Cu3AsS4 (space group Pmn21), Mn substituting for As, 1 in 4
functional: DFT-HSE06
computed widest band gap in the vicinity of the Fermi level: 0.207 eV
computed HOMO-LUMO gap: 0.000 eV
total spin moment per cell: 2 μ_B
maximum site-projected spin moment: 3.743 μ_B
lab value: undoped Cu3AsS4 (Pmn21): band gap 1.24 eV